We ran r2SCAN on cubic ScHfRu2 (Fm-3m) and found that its net spin moment is 0.00 Bohr magnetons per atom. When rhombohedral HgSiO3 (R-3) is calculated with HSE06, the net spin moment is 0.00 Bohr magnetons per atom. When Ca5P8 (C2/m) is calculated with evGW0 from r2SCAN, the smallest direct gap from eigenvalue self-consistent GW0 is 2.34 eV. We ran r2SCAN on orthorhombic Rb2BiH (Pnma) and found that its calculated density is 4.06 g/cc and its energy relative to competing phases is 22 meV per atom. We ran r2SCAN on rhombohedral NaTaO3 (R3c) and found that its electronic dielectric constant is 4.60, its frequency of the lowest-lying optic mode at the zone centre is 77 cm^-1, its maximum zone-center phonon frequency with LO-TO splitting is 953 cm^-1 and its average polar-mode frequency ⟨ω⟩ is 108 cm^-1. When hexagonal GeHCl3 (P63) is calculated with rev-vdW-DF2, the V/N is 25.6 A^3/atom. When alpha-Sb2Te3 is calculated with HSE06, the theoretical electronic band gap is 0.26 eV. As measured, Sb2Te3 (R-3m) has a band gap of 0.3 eV (rhombohedral). When orthorhombic SnF2 (Pbcn) is calculated with a learned potential, on a structure that the potential relaxed and DFT didn't, the V_MLIP (MLIP-relaxed geometry, not DFT-relaxed) is 16.87 A^3/atom, the MLIP formation energy (MLIP-relaxed structure, no DFT relaxation) is -2.372 eV/atom and the energy relative to competing phases from a machine-learning potential, on a geometry optimized with the potential but not with DFT is -20 meV per atom. As measured, SnF2 (P212121) has a volume of 18.11 Å³/atom (diffraction). As measured, SnF2 (monoclinic, C2/c) has a formation enthalpy of -649 kJ/mol.